With PW91, we obtain for a (010)-oriented orthorhombic CsPbBr3 surface (Pnma) (9.3-Å-thick slab) an ionization energy of 6.05 eV. Experimentally, CsPbBr3 (orthorhombic perovskite, Pnma) has an ionisation energy of 5.3 eV (polycrystalline film, measured in air, photoelectron spectroscopy in air). Calculations on a (0001) film of Sb (about 15 Å thick, with Bi for the outermost Sb) with HSE06 (remark: doubtful: the step to a band edge, which was taken from another method's bands, may not hold here) yield a work function of 3.94 eV. With PET-OMAD-S (machine-learned potential), we obtain for the (110) surface of rock-salt TiN (Fm-3m) (10.4 Å film) a surface energy γ of 3.04 J/m². With PBE, we obtain for the (001) surface of AgAl (I41/amd) (8.4 Å film) a ⟨dNN⟩ of 2.858 Å, a film thickness t from the outermost nuclear positions of 6.288 Å and a separation of the closest pair of atoms of 2.857 Å. Calculations on a Si_{Ge}^0 center in Si2CGe (R3m) (28-atom supercell) with PBEsol yield an average DOS within approximately ±0.4 eV of the Fermi level of 0.213 states/eV per atom. With LDA, we obtain for a sheet of PbSn3O4 (Pmm2) (2 layers) a cleaving energy of 0.50 J/m². Calculations on a (010)-oriented PdNi3GeSi surface (P2_1/m) (7.5-Å-thick slab) with PBE yield an average DOS within approximately ±0.2 eV of the Fermi level of 0.619 states/eV per atom. Calculations on a Ga_{Si} center in C54-TiSi2 (6.25% Ga-doped) with PBEsol yield a unit-cell edge length a of 4.777 Å, a b lattice parameter of 8.205 Å, a cell parameter along the c axis of 8.532 Å, an average distance from the dopant site to its 10 nearest neighbors of 2.684 Å and a relative variation of the volume per atom of 1.039 %. Calculations on a (010)-oriented SrCaSi surface (Pnma) (7.3-Å-thick slab) with PET-OMat-S (machine-learned potential) yield a surface energy γ of 0.68 J/m². Calculations on Hf2ZrSi3O12 (P1) with PBEsol yield an orientationally averaged effective hole mass (harmonic average) of 2.457 m_e and an enthalpy of mixing ΔH_mix from the P2 end members HfSiO4 and ZrSiO4 of -0.592 meV/atom. Calculations on a (100)-oriented BaYAs surface (I4/mmm) (4.5-Å-thick slab) with PBE yield a work function of 2.52 eV. With LDA, we obtain for a sheet of orthorhombic GeS (Pnma) (3 layers) an ionization energy of 5.22 eV. Experimentally, GeS (orthorhombic (GeS-type, Pnma)) has an ionisation energy of 5.7 eV (photoemission). With HSE06@PBE, we obtain for an I_{Cl} center in LiInAsCl (R3m) (substitution level 1/7) a computed width of the largest electronic gap close to EF of 1.520 eV and a computed energy separation between the highest filled and lowest empty states of 1.520 eV. Calculations on YThN2 (P4/mmm) with r2SCAN yield an average DOS within approximately ±0.4 eV of the Fermi level of 0.259 states/eV per atom, a frequency of the highest optical mode at Γ in the computed cell of 368.5 cm⁻¹ and an enthalpy of mixing ΔH_mix from the Fm-3m end members ThN and YN of 24.85 meV/atom. Calculations on defect chalcopyrite CdAl2Te4 with PBE yield an average volume per atom of 33.7 Å³ per atom. Calculations on LaAlTa2O8 (Cm) with MACE-MPA-0 (machine-learned potential) yield a bulk modulus B0 of 123 GPa. Calculations on Al4N3P (Pm) (at a (001) biaxial strain of +1.5%, indices referred to the ordered structure's axes) with PBE+D3(BJ) yield a computed width of the largest electronic gap close to EF of 0.565 eV and a computed energy separation between the highest filled and lowest empty states of 0.565 eV. With PBE, we obtain for a v_{In}^0 center in Ni3InBi (P-6m2) (30-atom supercell) an average DOS within approximately ±0.4 eV of the Fermi level of 0.785 states/eV per atom. With PET-OMAD-S (machine-learned potential), we obtain for a (001)-oriented B1 LaAs surface (6.2-Å-thick slab) a surface energy γ of 0.45 J/m². With PET-MAD-S 1.6 (machine-learned potential), we obtain for ordered ZrMo0.5W1.5N3 (Cm) a VRH shear modulus G of 157.2 GPa, a Young's modulus (Voigt–Reuss–Hill average) of 397.8 GPa, a frequency of the highest optical mode at Γ in the computed cell of 550.7 cm⁻¹, an enthalpy of mixing ΔH_mix from the Cmc21 end members ZrMo2N3 and ZrW2N3 of 0.271 meV/atom, a VRH Poisson's ratio of 0.266 and a longitudinal sound velocity vl (polycrystalline) of 6.483 km s⁻¹. Calculations on a sheet of SnBiSbTe4 (R3m) (1-layer slab) with r2SCAN+rVV10 (remark: doubtful) yield an ionization energy of 5.14 eV. Calculations on a (001)-oriented CoNiSi2 surface (P2_1) (4.4-Å-thick slab) with PBEsol yield a ⟨dNN⟩ of 2.265 Å, a film thickness t from the outermost nuclear positions of 2.804 Å and a separation of the closest pair of atoms of 2.246 Å. With LDA, we obtain for a v_{P}^0 center (next to 1 Al and 3 Ga) in Ga3Al2InN3P3 (P31m) (36-atom supercell, elemental reference states) (remark: doubtful: it includes the strain energy of another functional's geometry) a formation enthalpy of 1.71 eV. Calculations on a Bi_{Ge} center in ordered Ge0.5Si0.5O2 (C222_1) (substitution level 1/4) with PBEsol yield a net spin magnetic moment per cell of 1 μB and a largest atomic spin magnetic moment of 0.234 μB.